Calculated properties

DFT-PBE run on rhombohedral K2TaNbO6 (#160), +4.5% (0001) biaxial strain finished: volume = 14 A^3/atom
PBE+D3(BJ) run on Sr2CuO2Br2 (I4/mmm), +1.5% uniaxial strain along [001] finished: volume = 20 A^3/atom; vs lab value: unstrained Sr2CuO2Br2 (I4/mmm): volume = 19.50 Å³/atom (diffraction)
DFT-PBEsol run on trigonal HfV2N3 (#164) finished: volume = 9 A^3/atom
DFT-PBEsol run on cubic GaAl3N4 (#215), P = 4 GPa finished: volume = 10 A^3/atom
DFT-PBE run on orthorhombic Y3FeB7 (#63) finished: volume = 11 A^3/atom; vs lab value: volume = 11.59 Å³/atom (diffraction)
MACE-MPA-0 (machine-learned potential) run on orthorhombic TaNbN2 (#44), under uniaxial strain of +2% in the [001] direction finished: volume = 11 A^3/atom
revPBE run on tetragonal BYNO (#123), P4/mmm atomic arrangement with 33% mixed pairs finished: volume = 16 A^3/atom; vs lab value: Ba2YNbO6 (Fm-3m): volume = 14.99 Å³/atom (diffraction)
PET-OMAD-S (machine-learned potential) run on monoclinic Ga6AlN2As5 (#8) finished: volume = 19 A^3/atom
MACE-MPA-0 (machine-learned potential) run on rhombohedral Nb2Si3C5 (#160) finished: volume = 12 A^3/atom
DFT (LDA) run on layered hexagonal aluminum nitride finished: volume = 9 A^3/atom; vs lab value: AlN (P63mc): volume = 10.43 Å³/atom (diffraction)
DFT-r2SCAN run on monoclinic Ta3SbN4O4 (#8) finished: volume = 14 A^3/atom
PBE+D3(BJ) run on ScBiSe2Te (R3m) finished: volume = 27 A^3/atom
DFT-PBEsol run on orthorhombic In2GaSb3 (#44) finished: volume = 33 A^3/atom
rev-vdW-DF2 run on orthorhombic sodium tellurite (#28) finished: volume = 16 A^3/atom; vs lab value: Na2TeO3 (P21/c): volume = 14.67 Å³/atom (diffraction)
MACE-MPA-0+D3(BJ) (machine-learned potential) run on rhombohedral Y2GeTiO6 (#155) finished: volume = 14 A^3/atom
DFT-PBE run on trigonal platinum dibismuthide (#157) finished: volume = 27 A^3/atom; vs lab value: PtBi2 (Pa-3): volume = 25.09 Å³/atom (diffraction)